Computed values

DFT (PBEsol) run on RhAuGeS₄ in Imma, #74, -0.75% (100) biaxial strain finished: volume = 18.2 A^3/atom
MACE-MPA-0 (machine-learned potential) run on MnAgNaTe₂ in Cm, #8, pressurized to 0.5 GPa finished: volume = 28.1 A^3/atom
PET-OMat-S (machine-learned potential) run on CuSc4AlTe8 in P-42m finished: volume = 36.0 A^3/atom
DFT (PBEsol) run on CoAu2SnIn in P3m1, spins alternating (0001) planes finished: volume = 18.7 A^3/atom
r²SCAN+D3(BJ) run on In₂Se₃S₂ in Cm, #8 finished: volume = 25.8 A^3/atom
DFT (PBEsol) run on GaIn₃P₃As in P3m1, #156 finished: volume = 24.7 A^3/atom
DFT (PBEsol) run on La₄GeAsSe₂ in Imma, #74, ordered Imma structure with 46% unlike-atom pairs finished: volume = 28.3 A^3/atom
DFT (PBEsol) run on InAlGa₄N₆ in R3, #146 finished: volume = 11.8 A^3/atom
DFT (PBEsol) run on CuAg₂Li₃ in Amm2, #38, -1% (001) biaxial strain finished: volume = 14.8 A^3/atom
DFT (PBEsol) run on Pb3O4 in P42/mbc, +2% biaxial strain in the (100) plane finished: volume = 18.6 A^3/atom; vs experiment: unstrained Pb3O4 (P42/mbc): volume 18.20 Å³/atom (293 K, diffraction)
MEAM (force field) run on Pt3Cu4 in R3m finished: volume = 13.5 A^3/atom
DFT (PBEsol) run on InZnGeAs₃ in Cm, #8, -1.5% (001) biaxial strain finished: volume = 23.9 A^3/atom